Benchmark for sillimanite (Al2SiO5)

Lattice thermal conductivity at 300 K. Calculations give 17.69 W/(m K) with Boltzmann equation in PET-MAD, on a structure that the potential relaxed and DFT didn't, by the Boltzmann equation in a learned potential, 19 W/(m K) with DFT-r2SCAN, 9.6 W/(m K) with Slack's formula on r²SCAN's elastic constants, 18.3 W/(m K) with Boltzmann equation in r²SCAN+rVV10 and 18.79 W/(m K) with Boltzmann equation in r²SCAN. Experiment gives 9.09 W/(m K) (thermal conductivity, sillimanite, polycrystal, 298 K).

Bulk modulus. Calculations give 176 GPa with r²SCAN+rVV10 and 174 GPa with DFT-r2SCAN. In the lab it is 170 GPa (sillimanite, single crystal, approximate value, isothermal, high-pressure X-ray diffraction), 171 GPa (sillimanite, 300 K), 166.4 GPa (sillimanite, single crystal, Reuss average from single-crystal constants, Brillouin scattering) and 170.8 GPa (sillimanite, single crystal, 298 K, adiabatic).

Poisson's ratio. Calculations give 0.27 with DFT-r2SCAN. Experiment gives 0.271 (sillimanite, single crystal, 298 K, Hill average from single-crystal elastic constants, Brillouin scattering) and 0.2705 (sillimanite, single crystal, isotropic average).

Volume. Calculations give 10.32 Å³/atom with r²SCAN+rVV10, 10.48 Å³/atom with PBE+D4, 10.74 Å³/atom with MACE-MPA-0 (machine-learned potential), 10.67 Å³/atom with DFT-PBE, 10.03 Å³/atom with rigid-ion Morse (force field), 10.4 Å³/atom with PET-MAD-S 1.6 (machine-learned potential), 10.38 Å³/atom with DFT-r2SCAN, 10.31 Å³/atom with SCAN, 10.38 Å³/atom with DFT-HSE06, 10.53 Å³/atom with MACE-MPA-0+D3(BJ) (machine-learned potential), 10.7 Å³/atom with SevenNet-l3i5 (machine-learned potential), 10.71 Å³/atom with SevenNet-0 (machine-learned potential) and 10.46 Å³/atom with DFT-PBEsol. Experiment gives 10.38 Å³/atom (298 K, diffraction) and 10.35 Å³/atom (diffraction).

Mean speed of sound. Calculations give 5.95 km/s with DFT-r2SCAN. Experiment gives 5.927 km/s (measured elastic constants).

Thermal expansion at 300 K. Calculations give 3 10⁻⁶/K with r²SCAN, quasi-harmonic to first order and 3 10⁻⁶/K with DFT-r2SCAN. Measurements give 6.58 10⁻⁶/K (sillimanite, 293 K), 6 10⁻⁶/K (sillimanite, 298 to 1173 K), 5 10⁻⁶/K (sillimanite, mean value up to 1200 C) and 4.6 10⁻⁶/K (sillimanite, 298 to 873 K).